Computed values

| Compound | Space group | Case | Functional | Result | experiment |
|---|---|---|---|---|---|
| Al5PAs4 | I-4m2 | - | MACE-MPA-0 (machine-learned potential) | incompressibility 87 GPa | - |
| nickel phosphorus triselenide | R3 | +1.5% (0001) biaxial strain | LDA | maximum atom-resolved spin moment 0.900 μ_B | - |
| bismuth(III) bromide | P-31m | - | PBE+D3(BJ) | theoretical bandgap energy 2.59 eV | - |
| caesium hexafluorogermanate | Fm-3m | - | PBEsol | V/N 20.0 Å³ per atom | volume = 20.18 Å³/atom (diffraction) |
| Sr2PbTiO6 | P4mm | -0.5% uniaxial strain along [100] | PBE | direction-averaged hole mass mh (harmonic mean) 1.532 m₀ | - |
| Co3NiSi4 | R3 | -3% biaxial strain in the (0001) plane | PBE | theoretical bandgap energy 0.00 eV | - |
| norsethite BaMgC2O6 | R-3m | +1.5% (10-10) biaxial strain | PBE | V/N 12.8 Å³ per atom | unstrained BaMgC2O6 (R-3m): volume = 12.21 Å³/atom (diffraction) |
| rock-salt tin(II) selenide | - | - | PBE | G_VRH 28.81 GPa; E_Hill 72.11 GPa; second-order elastic constant C11 122.8 GPa; second-order elastic constant C12 11.16 GPa; second-order elastic constant C44 17.89 GPa; Voigt-Reuss-Hill Poisson ratio ν_VRH 0.252 | SnSe (Pnma): Young's modulus = 26.4 GPa (ultrasonic pulse echo), Poisson's ratio = 0.37 (ultrasonic pulse echo); SnSe (α, Pnma): shear modulus = 16 GPa |
| B2AsSb | R3m | uniaxially strained by +1% along [0001] | HSEsol | theoretical Eg^dir 2.296 eV | - |
| Li2TaNbO6 | R-3 | - | PBE | frequency of the lowest Γ-point optical mode (negative values denote imaginary frequencies) -113.8 cm^-1; mean high-frequency relative permittivity 5.875; long-wavelength index of refraction (isotropic average) 2.424; ne − no 0.111 | - |
| LaAgAl3 | I4mm | - | r2SCAN | mean density of states in a window of roughly ±0.2 eV centred on EF 0.256 states/eV per atom | - |
| BST 50/50 | I4mm | - | PBEsol | V/N 12.3 Å³ per atom | - |
| cubic perovskite magnesium metastannate | - | at 10 GPa | GLLB-SC | theoretical Eg^dir 5.425 eV | - |
| Mn2Cu5O6 | P-31m | - | r2SCAN | net magnetization 0.54 μB/atom | - |
| PbSrZr2O6 | P4/mmm | with the lattice vectors of BaSrZr2O6 | SCAN | conduction-band effective mass 0.83 m₀ | - |
| In5PAs4 | R3m | - | PBE+D3(BJ) | ΔHf -0.18 eV/atom | - |